Computed values

Calculations on a Br_Se center (site 1 of 7) in WMo3SSe7 in P3m1 (1 in 21) with PET-OMat-S+D3(BJ) (machine-learned potential) yield a ΔE_sub of 0.49 eV.
With revTPSS, we obtain for S substituting for C (site 3 of 3) in Hf2CN in C2 (1 in 9) a DOS near EF (about ±0.4 eV) of 0.225 states/eV per atom.
With DFT (LDA), we obtain for a (11-20)-oriented surface of AlCu intermetallic in R-3m (6.9 Å film) a work function of 4.54 eV.
Calculations on Ti3NbCN3 in R3m with PET-OMat-S (machine-learned potential) yield a Voigt–Reuss–Hill shear modulus of 152.5 GPa, a polycrystalline Young's modulus (Hill) of 384.8 GPa, an elastic stiffness c11 of 469.3 GPa, an elastic stiffness c12 of 162.9 GPa, an elastic stiffness c13 of 176.8 GPa and an elastic stiffness c33 of 446.8 GPa.
With DFT-HSE06, we obtain for the barium strontium tin oxide Ba2SrSn3O9 in P-3m1 (remark: doubtful: it includes the strain energy of another functional's geometry) an enthalpy of mixing ΔH_mix from the Pm-3m end members BaSnO3 and SrSnO3 of 1.473 meV/atom.
Calculations on a (110)-oriented surface of lithium strontium nitride Li4SrN2 in I41/amd (6.7 Å film) with DFT-PBEsol yield a work function of 3.10 eV.
Calculations on the aluminum hafnium zirconium carbide Al4HfZrC5 in R3m with DFT-PBEsol yield a DOS near EF (about ±0.4 eV) of 0.165 states/eV per atom.
Calculations on Co2Ta3Nb3S12 in P321 with LAK (remark: doubtful: it includes the strain energy of another functional's geometry) yield an enthalpy of mixing ΔH_mix from the P6322 end members CoTa3S6 and CoNb3S6 of -0.845 meV/atom.
Calculations on SrPbZrTiO6 in I-4 with DFT-PBEsol (remark: doubtful: it includes the strain energy of another functional's geometry) yield an enthalpy of mixing ΔH_mix from the I4/m end members Sr2ZrTiO6 and Pb2ZrTiO6 of -1.191 meV/atom.
Calculations on a (010)-oriented surface of ordered GeS0.5Se0.5 in Cm (3.8 Å film) with HSEsol yield a calculated VBM–CBM gap of 1.65 eV. As measured, bulk GeS0.5Se0.5 (alloy, Pnma) has a band gap of 1.38 eV (polarised absorption and photoreflectance).
Calculations on the iron germanide Fe3Ge2 in P-6m2 with DFT-r2SCAN yield a DOS near EF (about ±0.4 eV) of 0.529 states/eV per atom, a spin polarisation in the vicinity of the Fermi level of -33.14 % and a largest local magnetic moment (spin contribution) of 2.547 μB.
Calculations on Mg2Ge2C2SeS in Fmm2 with PBE+D3 yield an enthalpy of mixing ΔH_mix from the Pmm2 end members MgGeCS and MgGeCSe of 2.146 meV/atom.
With LDA (VWN), we obtain for a Sn_Ge center (site 1 of 4) in niobium molybdenum germanide NbMoGe4 in Pmc21 (12.5% Sn) a DOS near EF (about ±0.4 eV) of 0.399 states/eV per atom.
Calculations on a (11-20)-oriented surface of ordered Cd0.5Zn0.5S in P3m1 (7.9 Å film) with HSE06@PBE yield a VBM depth below vacuum of 6.90 eV.
Calculations on a Ga_Al center (next to 6 Al, 3 Hf and 3 Nb) in hafnium niobium aluminum carbide HfNb3Al2C2 in P3m1 (25% Ga) with DFT-PBE yield a lattice constant a of 3.154 Å, a lattice parameter c of 13.99 Å, an average distance from the impurity site to the 12 nearest atoms of 3.022 Å and a change in cell volume per atom of -0.233 %.
Calculations on a (11-20)-oriented surface of chromium(III) phosphide (CrP) in P63/mmc (4.5 Å film) with DFT (LDA) (remark: doubtful) yield a γ_surf of 2.43 J/m^2.